Calculated properties

When β-In2S3 (under biaxial strain of -1% in the (001) plane) is calculated with LDA, the unit cell dimension a is 7.491 Å, the c lattice constant is 32.64 Å, the ρ_calc is 4.726 g/cm3, the mean NN distance is 2.491 Å, the shortest In nearest-neighbour distance is 2.451 Å and the largest In–ligand distance in the first coordination shell is 2.651 Å. In experiments on unstrained In2S3 (tetragonal, I41/amd), a = 7.617, c = 32.32 Å (powder XRD). In experiments on unstrained In2S3 (β, I41/amd), the density is 4.63 g/cm³ (300 K).
When fluorite-type CoSi2 is calculated with LDA (remark: doubtful: it includes the strain energy of another functional's geometry), the enthalpy of formation is -0.6 eV atom⁻¹. In the lab, CoSi2 (Fm-3m) shows a formation enthalpy of -24.6 kcal/mol (298 K).
When Mg4SnZnO6 (space group P2/m) (at 2 GPa) is calculated with PBEsol+D3(BJ), the harmonic average of the effective mass of holes over crystal directions is 1.681 m_e.
We ran r²SCAN+rVV10 on a nanosheet of ZrSSe (lattice fixed to that of SnSSe) (remark: doubtful) and found that its valence band maximum below the vacuum level is 6.4 eV.
We ran MS2 on Sc3BPb (space group Pm-3m, #221) and found that its computed band gap E_g is 0.0 eV.
We ran GGA-PBEsol on NbWO4 (space group Pmmm, #47) (lattice fixed to that of WIrO4) and found that its computed band gap E_g is 0.0 eV.
We ran GGA-PBE on Cu7NaO4 (space group C2/m, #12) ([010]–[001] shear strain: +3%) and found that its m_e* is 1.45 m_e.
When ordered CdSe0.5Te0.5 (space group P3m1, #156) is calculated with MACE-MPA-0 (machine-learned potential), the relative total energy (P-4m2 phase taken as zero) is -1.68 meV atom⁻¹.
When a nanosheet of MoHfTe4 (in-plane ε_xx = ε_yy = -0.8%) is calculated with GGA-PBEsol, the E_vac − E_F is 5.0 eV.
When FeZnO2 (space group P4/mmm, #123) is calculated with LDA, the density of states at the Fermi level is 0.556 states/eV per atom, the mean magnitude of the group velocity on the Fermi surface is 2.281 10⁵ m/s, the spin polarisation of the electronic states near the Fermi level is -97.29 % and the maximum spin magnetic moment on a single atom is 3.704 μ_B.
When Co3PtGeSi3 (space group R3) (-2.4% biaxial strain in the (0001) plane) is calculated with GGA-PBE, the computed band gap E_g is 0.0 eV.
We ran GGA-PBEsol on Nb2F (space group Fmmm) and found that its isotropic aggregate V_S is 2.754 km s⁻¹ and its Debye temperature (elastic) is 369.1 K.